Calculated properties

Crystal; Space group; Case; Method; Remark; Result; observed
Ca3HfTiO7; I4mm, no. 107; -; r2SCAN; -; conduction-band effective mass 0.71 m0; -
LaNiSi; I41md, no. 109; -1.5% (001) biaxial strain; r2SCAN; -; cell volume per atom 20 A^3/atom; -
Ga3AlN4; R-3m, no. 166; +1.5% (0001) biaxial strain; rVV10; -; conduction-band effective mass 0.24 m0; -
Pb2HfTiO6; Pmm2, no. 25; -1.6% (001) biaxial strain; PBE; -; "longest Pb–neighbour distance in the first coordination sphere 2.889 Å; lattice strain perpendicular to the (001) planes 4.025 %"; -
SnBi2Te4; -; two-dimensional crystal; WC; -; ionization potential (IP) 5.1 eV; -
FeMnB; Fmmm, no. 69; -; MACE-MPA-0 (machine-learned potential); -; ΔE_f -0.3 eV/atom; -
WVSe2Te2; P3m1, no. 156; -; rev-vdW-DF2; -; cell volume per atom 23 A^3/atom; -
tungsten(IV) sulfide; P63/mmc, no. 194; +2% (0001) biaxial strain; PBE+D3(BJ); -; lattice strain perpendicular to the (0001) planes -0.630 %; -
wurtzite zinc monoselenide; -; -0.5% uniaxial deformation along [0001]; Stillinger-Weber (force field); -; "strain energy per atom 0.137 meV atom⁻¹; uniaxial stress (tension positive) -0.384 GPa"; -
RuNi3GeSi3; Pm, no. 6; -; PBE; -; "mass density 6.947 g/cm^3; average nearest-neighbour interatomic distance 2.343 Å; cell parameter a 5.482 Å; lattice constant b 3.109 Å; c-axis lattice parameter 6.088 Å; ∠(a, c) of the conventional cell 90.12 degrees"; -
FeSi-type OsSi; P213; +2% biaxial strain in the (111) plane, other dimensions held; GW (G0W0@PBE); -; calculated smallest direct gap 0.892 eV; unstrained OsSi (cubic, P213): band gap = 0.34 eV
Sr2BiNbO6; Amm2, no. 38; -; PBEsol; -; cell volume per atom 23 A^3/atom; -
LiCa2In; Fm-3m, no. 225; -; PBE+D3(BJ); -; bulk modulus B_0 30 GPa; -
CoNbAl6; C2/m, no. 12; -; LDA; -; "mass density 4.554 g/cm^3; average nearest-neighbour interatomic distance 2.608 Å; cell parameter a 8.939 Å; lattice constant b 3.775 Å; c-axis lattice parameter 7.434 Å; ∠(a, c) of the conventional cell 114.2 degrees"; -
PtIn2; Fm-3m; -; PBEsol; -; "elastic stiffness constant C44 32.69 GPa; Poisson's ratio (Voigt–Reuss–Hill average) 0.370; longitudinal wave velocity of the polycrystalline aggregate 3.707 km/s; transverse wave speed c_T in a polycrystalline solid 1.681 km/s; θ_D from elastic constants 202.8 K"; -
GeCrTe3; -; two-dimensional crystal, in-plane strain: +3.2%, biaxial; rSCAN; -; ionization potential (IP) 5.5 eV; -
β-antimony dioxide; -; -; SCAN; doubtful: it includes the strain energy of another functional's geometry; ΔE_f -1.5 eV/atom; Sb2O4 (phase not stated): formation enthalpy = -209.8 kcal/mol (calorimetry)
Sr2HfZrO6; I4/m; -1.5% biaxial strain in the (001) plane; LDA; doubtful; hole effective mass m_h* harmonically averaged over directions 0.758 m0; -
YFe2RhGe2; Cmmm, no. 65; -; PBE; -; cell volume per atom 16 A^3/atom; -
β-quartz germanium(IV) oxide; -; -; MACE-MPA-0 (machine-learned potential); -; cell volume per atom 17 A^3/atom; GeO2 (P42/mnm): volume = 9.26 Å³/atom (diffraction)
MgCu5O6; Cm, no. 8; -; MACE-MPA-0 (machine-learned potential); -; bulk modulus B_0 126 GPa; -
GeGa2Te4; I-4m2, no. 119; -; PBEsol; -; ΔE_f -0.1 eV/atom; -
aluminium nitride; -; pressurized to 10 GPa; MEAM (force field); -; "G_VRH 71.01 GPa; Young's modulus (Voigt–Reuss–Hill average) 196.7 GPa; elastic stiffness constant C11 378.8 GPa; elastic stiffness constant C12 253.2 GPa; elastic stiffness constant C13 225.2 GPa; elastic stiffness constant C33 403.8 GPa"; "AlN (P63mc) at ambient pressure: shear modulus = 130.8 GPa, C11 = 410.5 GPa (single crystal, 300 K), C13 = 99 GPa, C33 = 389 GPa; AlN (hexagonal, P63mc) at ambient pressure: Young's modulus = 330 GPa, C12 = 140 GPa (single crystal, extracted by fitting measured SAW data, surface acoustic wave velocities)"
PbTa4C4Sn; P3m1, no. 156; -; MACE-MPA-0 (machine-learned potential); -; bulk modulus B_0 120 GPa; -
Cd2Zn2Se2TeS; P3m1, no. 156; -; PBEsol; -; bulk modulus B_0 54 GPa; -
ThCr2Si2; I4/mmm, no. 139; +1% (001) biaxial strain; PBEsol; -; cell volume per atom 17 A^3/atom; -
TaNbMo2Se8; -; two-dimensional crystal, +1.5% in-plane uniaxial strain perpendicular to the shortest lattice vector; r2SCAN; -; vacuum work function 5.7 eV; -
Zr2N2O; P21/m; -; PET-MAD-S 1.6 (machine-learned potential); -; lowest zone-centre optic mode frequency (negative when imaginary) -29.14 cm^-1; -
ScGe2SbS5; -; sheet; PBE; doubtful; ionization potential (IP) 6.4 eV; -
MgSc2V2Cd; Cmmm, no. 65; -; MACE-MPA-0 (machine-learned potential); -; cell volume per atom 20 A^3/atom; -
In2GaAsSb2; P3m1; at 4.5 GPa; RPBE; -; lowest zone-centre optic mode frequency (negative when imaginary) 29.66 cm^-1; -
silicon(IV) oxide; Pna21, no. 33; -; LDA; -; ΔE_f -3.1 eV/atom; SiO2 (α): formation enthalpy = -910.7 kJ/mol, or -3.146 eV/atom (single crystal, 298.15 K, calorimetry)